Computed values

## KAgZrF$_{6}$ (space group #149)
SevenNet-l3i5 (machine-learned potential) results
elastic stiffness coefficient c$_{44}$: 9.45 GPa
Poisson's ratio from the Hill-averaged bulk and shear moduli: 0.335

## YNi$_{3}$Si$_{2}$ (space group #194)
PET-OMat-S (machine-learned potential) results
elastic stiffness coefficient c$_{44}$: 59.66 GPa
Poisson's ratio from the Hill-averaged bulk and shear moduli: 0.322

## Ge4Te3Se (space group R-3m)
rVV10 results
elastic stiffness coefficient c$_{44}$: 12.54 GPa
max. Γ phonon freq. (computed cell): 205.0 cm^-1
ΔH$_{mix}$ relative to GeTe (R-3m) and GeSe (R-3m): 6.052 meV atom⁻¹
Poisson's ratio from the Hill-averaged bulk and shear moduli: 0.240

## 2H-silicon carbide (space group #186)
GFN1-xTB (tight binding) results
elastic stiffness coefficient c$_{44}$: 107.4 GPa
Poisson's ratio from the Hill-averaged bulk and shear moduli: 0.231
isotropic aggregate V$_{P}$: 11.37 km/s
polycrystalline shear wave velocity: 6.721 km/s
Debye temperature Θ$_{D}$ from the average sound velocity: 987.4 K
lab value: SiC (3C, F-43m): Debye temperature 1200 K (300 K); SiC (phase not stated): Poisson's ratio 0.19 (ceramic, sintered), longitudinal speed of sound 13.06 km/s (approximate), transverse speed of sound 7.6 km/s (macroscopically isotropic)

## Sc$_{2}$AgGa (space group #123)
PET-OMAD-S (machine-learned potential) results
elastic stiffness coefficient c$_{44}$: 58.65 GPa
Poisson's ratio from the Hill-averaged bulk and shear moduli: 0.320
isotropic aggregate V$_{P}$: 4.634 km/s
polycrystalline shear wave velocity: 2.385 km/s
Debye temperature Θ$_{D}$ from the average sound velocity: 299.1 K

## InGaAsSb (space group #156)
r2SCAN results
elastic stiffness coefficient c$_{44}$: 23.93 GPa
Poisson's ratio from the Hill-averaged bulk and shear moduli: 0.265
isotropic aggregate V$_{P}$: 4.181 km/s
polycrystalline shear wave velocity: 2.363 km/s
Debye temperature Θ$_{D}$ from the average sound velocity: 255.7 K

## chalcopyrite silver gallium telluride
r2SCAN results
elastic stiffness coefficient c$_{44}$: 24.94 GPa
Poisson's ratio from the Hill-averaged bulk and shear moduli: 0.328
isotropic aggregate V$_{P}$: 3.487 km/s
polycrystalline shear wave velocity: 1.764 km/s
Debye temperature Θ$_{D}$ from the average sound velocity: 188.4 K
lab value: longitudinal speed of sound 2.99 km/s, Debye temperature 212 K (chalcopyrite)

## Y4Ir3Au (space group P4/mmm)
PET-MAD-S 1.6 (machine-learned potential) results
elastic stiffness coefficient c$_{44}$: 48.12 GPa
Poisson's ratio from the Hill-averaged bulk and shear moduli: 0.349